Calculated properties

compound  symmetry  system  functional  result  measured
Bi2Ge3Te6  Cm  -  r2SCAN+D4  total magnetic moment per atom 0.00 μB/atom  -
CMoTa  P21212  no spin  r²SCAN  bulk elastic modulus 297 GPa  -
Cs2MnO3  Cmcm  -  r2SCAN+U  calculated band-gap energy 2.14 eV  -
AsGe2PdSr  I4mm  -  r²SCAN  mass density 6.58 g/cm3; E_compound − E_competing phases 83 meV per atom; atomisation energy per atom 3.92 eV/atom; DOS at the Fermi level 0.19 per eV per atom  -
F3HfNb  Pmmm  -  r²SCAN  total magnetic moment per atom 0.00 μB/atom  -
CaF2  P42/mnm  -  r²SCAN  volume per atom 15.8 Å³ per atom  CaF2 (Fm-3m): volume = 13.59 Å³/atom (298 K, diffraction)
Cd2CsLiS3  Pmm2  -  HSE  volume per atom 26.3 Å³ per atom  -
AgP2SbSe6  P-31c  -  r2SCAN+rVV10  mass density 5.00 g/cm3; E_compound − E_competing phases -11 meV per atom; atomisation energy per atom 3.11 eV/atom  -